When Cd2Hg6SSeTe6 (No. 160) is calculated with DFT (LDA) (remark: doubtful: it includes the strain energy of another functional's geometry), the formation energy from the elements is -0.21 eV atom⁻¹. When V2Co3Cu3 (C2/m) is calculated with RPBE (remark: doubtful: it includes the strain energy of another functional's geometry), the formation energy from the elements is 0.06 eV atom⁻¹. We ran PET-MAD-S 1.6+D3(BJ) (machine-learned potential) on AlGa3P5Tl (No. 160) and found that its formation energy from the elements is -0.39 eV atom⁻¹. We ran DFT (r2SCAN) on La2LuO6Y (No. 6) (remark: doubtful: it includes the strain energy of another functional's geometry) and found that its formation energy from the elements is -3.80 eV atom⁻¹. When SrSnHf2O6 (P4/mmm) is calculated with vdW-DF-C09, the formation energy from the elements is -3.21 eV atom⁻¹. When As2Ga3Sb (No. 119) is calculated with DFT (LDA), the formation energy from the elements is -0.24 eV atom⁻¹. When C2GePb2Sn (No. 44) is calculated with DFT (r2SCAN) (remark: doubtful: it includes the strain energy of another functional's geometry), the formation energy from the elements is 0.94 eV atom⁻¹. When Rb4MnNi2O6 (C2/m) is calculated with PBE+U, the formation energy from the elements is -1.44 eV atom⁻¹. We ran DFT (PBE) on FeO3Pb2 (No. 71) and found that its formation energy from the elements is -0.96 eV atom⁻¹. When B2CoFe5Sc2 (No. 127) is calculated with DFT (PBE), the formation energy from the elements is -0.29 eV atom⁻¹. We ran DFT (LDA) on HfO6PbSr2 (No. 123) (remark: doubtful: it includes the strain energy of another functional's geometry) and found that its formation energy from the elements is -2.80 eV atom⁻¹. When AgBaF6Ga (No. 149) is calculated with r2SCAN+D3(BJ) (remark: doubtful: it includes the strain energy of another functional's geometry), the formation energy from the elements is -2.92 eV atom⁻¹. Experimentally, Mg2Y (P63/mmc) has a formation enthalpy of -42.61 kJ/mol (calorimetry). We ran DFT (PBE) on Mg2Y (No. 194) and found that its formation energy from the elements is -0.09 eV atom⁻¹. When Al2N4ScY (No. 10) is calculated with RPBE (remark: doubtful: it includes the strain energy of another functional's geometry), the formation energy from the elements is -1.14 eV atom⁻¹. We ran LAK on Cd4AsPCl2 (P1) (remark: doubtful: it includes the strain energy of another functional's geometry) and found that its formation energy from the elements is -0.65 eV atom⁻¹. We ran PET-OMAD-S (machine-learned potential) on YInAlP3 (I4mm) and found that its formation energy from the elements is -0.56 eV atom⁻¹. In experiments on CrN (Fm-3m), the formation enthalpy is -29.8 kcal/mol (298 K). We ran DFT (r2SCAN) on rock-salt CrN (Fm-3m) (remark: not the ground state; doubtful: it includes the strain energy of another functional's geometry) and found that its formation energy from the elements is -0.71 eV atom⁻¹. We ran DFT (PBEsol) on Co6TaTi (No. 123) (remark: doubtful: it includes the strain energy of another functional's geometry) and found that its formation energy from the elements is -0.27 eV atom⁻¹. We ran DFT (r2SCAN) on Al3B8Mg (No. 47) and found that its formation energy from the elements is -0.12 eV atom⁻¹. When Cr8PdGe2Sb4 (I-42m) is calculated with DFT (PBE), the formation energy from the elements is 0.17 eV atom⁻¹. When Co2NiRuSi8 (No. 65) is calculated with DFT (PBEsol), the formation energy from the elements is -0.48 eV atom⁻¹. When Ni3PSn2Cl (R3m) is calculated with DFT (PBE), the formation energy from the elements is -0.28 eV atom⁻¹. We ran rev-vdW-DF2 on Mo2SSe3 (No. 156) and found that its formation energy from the elements is -0.76 eV atom⁻¹. We ran PBE+D3(BJ) on PSe4V (No. 187) and found that its formation energy from the elements is -0.22 eV atom⁻¹. We ran DFT (LDA) on AgInO (No. 123) and found that its formation energy from the elements is -0.37 eV atom⁻¹. When Cd2Mg3Se2Te3 (No. 8) is calculated with revPBE, the formation energy from the elements is -0.81 eV atom⁻¹. When GeH3LiO3 (No. 33) is calculated with PBE+D3 (remark: doubtful: it includes the strain energy of another functional's geometry), the formation energy from the elements is -1.10 eV atom⁻¹. We ran rVV10 on CdPbSe2 (No. 187) and found that its formation energy from the elements is -0.30 eV atom⁻¹. We ran DFT (LDA) on Cd3Te4Zn (No. 156) (remark: doubtful: it includes the strain energy of another functional's geometry) and found that its formation energy from the elements is -0.34 eV atom⁻¹. When Al2Ru3 (No. 187) is calculated with DFT (PBEsol), the formation energy from the elements is -0.03 eV atom⁻¹. We ran DFT (LDA) on AuCo4In3 (P-6m2) (remark: doubtful: it includes the strain energy of another functional's geometry) and found that its formation energy from the elements is 0.44 eV atom⁻¹. When Al2B2N3Sb (No. 187) is calculated with rev-vdW-DF2, the formation energy from the elements is 1.96 eV atom⁻¹.